| compound | space group | system | method | remark | result | measured |
|---|---|---|---|---|---|---|
| wurtzite SiGe | P63mc | (10-10) surface, 10.1 Å film, hydrogen-capped | PET-MAD-S 1.6 (machine-learned potential) | - | E_surf with the bulk solid and H₂ molecules as reference states 0.275 J m⁻² | - |
| orthorhombic iron diarsenide(010) surface | Pnnm, no. 58 | 11.7 Å film | rSCAN | doubtful: so small a gap may close between the k-points | calculated energy band gap 0.03 eV | bulk FeAs2 (Pnnm): band gap 0.22 eV |